DFT results

Bi4PO4Cl(010) slab [C2/m, no. 12], 3.8 Å film by MACE-MPA-0+D3(BJ) (machine-learned potential) => surface energy γ 0.60 J/m^2
ordered Ta0.75Nb0.25Se2 [P-6m2, no. 187], neutral niobium antisite on the tantalum site (NbTa) (site 1 of 2), 36-atom cell, from the pure elements by PET-OMAD-S (machine-learned potential) (remark: doubtful: it includes the strain energy of another functional's geometry) => E_f -0.14 eV
HfTaC2(110) slab [P4/mmm, no. 123], 6.8 Å film by DFT (PBEsol) => work function φ 3.37 eV
Zr3CN2(010) slab [Immm, no. 71], 6.9 Å film by DFT (PBE) => mean distance to the closest neighbouring atom 2.250 Å, film thickness t from the outermost nuclear positions 4.709 Å, shortest interatomic contact 2.192 Å
rock salt europium monoxide by DFT (PBEsol) => a 4.965 Å [expt.: a = 5.144 Å (diffraction)]
ordered Hf0.5Zr0.5Si [P2_1/m, no. 11] by MACE-MPA-0 (machine-learned potential) => compression modulus 152 GPa
ordered Sn0.5Ge0.5Se0.5S0.25Te0.25 [Pm, no. 6] by rev-vdW-DF2 => hole effective mass (harmonic mean over directions) 0.495 mₑ, E_mix (ref. Sn2Ge2Se3Te and Sn2Ge2S3Te, both Pm) 4.688 meV atom⁻¹
Co [Fm-3m] by vdW-DF-cx => density of states within about 0.2 eV of the Fermi energy 1.153 states/eV per atom, ⟨vF⟩ 3.717 10⁵ m/s, degree of spin polarisation around EF -71.83 %, maximum site-projected spin moment 1.570 μB [expt.: Co (cubic close-packed (fcc), nanocrystalline, Fm-3m): ordered moment 1.8 μB (film, 21.6 nm, for Co, 300 K, SQUID magnetometry)]
L12 Pt3Pb [Pm-3m], Al substituting for Pb, 1 in 8 by DFT (PBEsol) (remark: doubtful) => density of states within about 0.4 eV of the Fermi energy 0.342 states/eV per atom
Ge7Si5 [P1, no. 1], neutral hydrogen in an interstitial position (H_i), 24-atom cell, Si-rich by vdW-DF (remark: doubtful: it includes the strain energy of another functional's geometry) => E_f 1.68 eV
zinc blende gallium phosphide(110) slab, 9.6 Å film by DFT (PBEsol) => ionization potential 5.33 eV [expt.: ionisation energy 6.01 eV ((110) face)]
Tl4BrCl3 [Pm-3m] by DFT (PBEsol) => volume 32.5 Å³/atom